compound; space group; system; expt.; theory; remark; result
Pb2Si3C4Ge; I-4m2; -; -; LDA; -; calculated band-gap energy 0.00 eV
GeSi7; I-42m; -; -; SCAN; -; calculated lowest direct band-gap energy E_dir 0.917 eV
La2OY2; P4/mmm; -; -; HSE06; -; calculated band-gap energy 0.00 eV
Au2Bi3Ca6Cu; Immm; -; -; PET-OMat-S (machine-learned potential); -; bulk modulus B 38 GPa
CoPt4; I4/m; -; -; PBEsol; -; bulk modulus B 270 GPa
Cd4Li5; P-3m1; lattice fixed to that of Li5In4; -; SCAN+rVV10; -; calculated band-gap energy 0.00 eV
NiTiZr; P4/nmm; -; -; r2SCAN-L; -; volume per atom 16.6 Å3/atom
BrCl3HgNa2; Amm2; -; -; LDA; -; volume per atom 24.1 Å3/atom
BMn2; I4/mcm; (100)-plane biaxial strain: +2%; -; r2SCAN; without LO-TO splitting; highest-frequency Γ mode without LO–TO splitting 624 cm⁻¹
Al2As2In3P3; Imm2; -; -; HSE06; -; calculated lowest direct band-gap energy E_dir 1.613 eV
FeH2Ti2; I4/mmm; -; -; r2SCAN+rVV10; -; electronic density of states near the Fermi level (within about 0.2 eV) 0.228 states/eV per atom
AgGaRu; Pmmm; -; -; SOGGA; -; "electronic density of states near the Fermi level (within about 0.2 eV) 0.558 states/eV per atom; polycrystalline shear modulus in the Voigt-Reuss-Hill approximation 50.67 GPa; E_VRH 135.2 GPa; isotropically averaged Drude plasma energy 5.709 eV; direction-averaged resistivity scaling figure of merit (ρ0λ) 10.76 10⁻¹⁶ Ω m²; Poisson's ratio (Voigt–Reuss–Hill average) 0.335"
BaPb2SnTe4; P4/mmm; -; -; PBEsol; -; bulk modulus B 40 GPa
La2P2PdPt; P-6m2; -; -; MS2; -; electronic density of states near the Fermi level (within about 0.2 eV) 0.340 states/eV per atom
AlCuNi2; P4/mmm; -; -; r2SCAN; -; "density ρ 7.705 g/cm^3; mean distance to the closest neighbouring atom 2.478 angstrom; a-axis length 3.666 angstrom; unit-cell parameter c 3.333 angstrom; mean bond length between the Ni site and its 12 nearest neighbours 2.516 angstrom"
Br6IrMn; R-3; -; -; HSE06; -; "electronic density of states near the Fermi level (within about 0.4 eV) 0.261 states/eV per atom; spin polarization around the Fermi energy -31.04 %; maximum local spin moment 4.662 Bohr magnetons"
Ag2La3Ni; P4/mmm; -; -; PBEsol; -; bulk modulus B 61 GPa
As2In5P2Sb; Cm; -; -; PBEsol; -; lowest optical phonon frequency at Γ (imaginary shown as negative) 38.49 cm⁻¹
La4MgZn; P4/mmm; -; -; r2SCAN+D4; -; volume per atom 30.9 Å3/atom
NbTiZn2; P4/mmm; -1% strain applied along the [100] axis; -; r2SCAN; without LO-TO splitting; highest-frequency Γ mode without LO–TO splitting 296 cm⁻¹
N4TiWZr2; Pmm2; -; -; GAM; -; volume per atom 11.0 Å3/atom
MoNb2Ta4; Cmmm; -; -; LDA; -; "electronic density of states near the Fermi level (within about 0.4 eV) 0.932 states/eV per atom; energy relative to the composition-weighted average of Ta4Nb3 and Ta4Mo3 in their P6/mmm forms -4.900 meV per atom"
ZrIn6; Fm-3m; -; -; r2SCAN; doubtful: two programs disagree under PBEsol; λ 1.079
Ag3Ga; Pm-3m; (111)-plane biaxial strain: -0.8%; -; PBEsol; -; lowest optical phonon frequency at Γ (imaginary shown as negative) 90.50 cm⁻¹
Cd2SeTe; I-42d; -; -; PBEsol; -; calculated band-gap energy 0.51 eV
Bi2BrLaO4; P4/mmm; -1.6% strain applied along the [100] axis; -; WC; -; "ΔE vs. the undeformed cell 1.716 meV per atom; stress along the uniaxial loading direction (positive for tension) -1.861 GPa"
Ag2Al2CuIr; F222; -; -; PET-OMAD-S (machine-learned potential); without LO-TO splitting; highest-frequency Γ mode without LO–TO splitting 365 cm⁻¹
In4GeSb2Te; I-42m; -; -; r2SCAN; doubtful: the gap is so narrow that the bands may be crossed or inverted; calculated band-gap energy 0.07 eV
Se; Cmcm; -; Se (P21/c): volume = 30.28 Å³/atom (diffraction); BLYP+D3(BJ); doubtful: it relaxed to a cell whose proportions differ from the given one's by over 8%; volume per atom 28.5 Å3/atom
Al5Pd; I4/mcm; -; -; PET-MAD-S 1.6 (machine-learned potential); -; "elastic stiffness coefficient c44 44.23 GPa; Poisson's ratio (Voigt–Reuss–Hill average) 0.284; longitudinal wave velocity of the polycrystalline aggregate 6.396 km s⁻¹; aggregate shear-wave velocity VS 3.510 km s⁻¹; θD from the mean sound velocity 456.1 K"
BaLu3; P4/mmm; -; -; PET-MAD-S 1.6 (machine-learned potential); without LO-TO splitting; highest-frequency Γ mode without LO–TO splitting 112 cm⁻¹
AlGaHg2; C2/m; lattice fixed to that of Zn2GaAl; -; PBEsol; -; lowest optical phonon frequency at Γ (imaginary shown as negative) 59.01 cm⁻¹